Computed values

DFT (r2SCAN) gives orthorhombic Ge3Pb3Si4 (space group Imm2, orthorhombic) (remark: doubtful: it includes the strain energy of another functional's geometry) an E_form of 0.27 eV atom⁻¹.

DFT-PBE gives trigonal O2Ti (space group P3_221, trigonal) (ε_biax = +0.8% in the (0001) plane) (remark: doubtful) a mh* (harmonic average over directions) of 1.721 m_0. Measurements on unstrained O2Ti (anatase, I41/amd) find a hole mass of 0.8 m_e (298 K).

DFT-PBEsol gives monoclinic AlBNP (space group Cm, monoclinic) (-0.5% [001] uniaxial strain) an electronic DOS in a window of about ±0.2 eV centered on the Fermi energy of 0.129 states/eV per atom, an E(ε) − E(0) of 0.220 meV/atom and a uniaxial normal stress (compression negative) of -1.095 GPa.

Stillinger-Weber (force field) predicts that trigonal ordered CdS0.5Te0.5 (space group P3m1, trigonal) (-0.5% [11-20] uniaxial strain) has an E(ε) − E(0) of 0.155 meV/atom and a uniaxial normal stress (compression negative) of -0.340 GPa.

SevenNet-l3i5+D3(BJ) (machine-learned potential) gives rhombohedral GaIn2O6Sc (space group R3, rhombohedral) (+2% [1-100] uniaxial strain) a volume of 12.0 Å³ per atom.

DFT (LDA) gives monoclinic ordered Ta0.5Nb0.5P (space group Pc, monoclinic) (ε_biax = -1.5% in the (001) plane) a volume of 15.1 Å³ per atom.

HSE06@PBE predicts that hexagonal CaO4S (space group P6_222, hexagonal) has a calculated energy band gap of 7.70 eV.

MACE-MPA-0 (machine-learned potential) gives pyrochlore La2O7Ti2 a volume of 13.1 Å³ per atom. As measured, La2O7Ti2 (P21) has a volume of 12.65 Å³/atom (diffraction).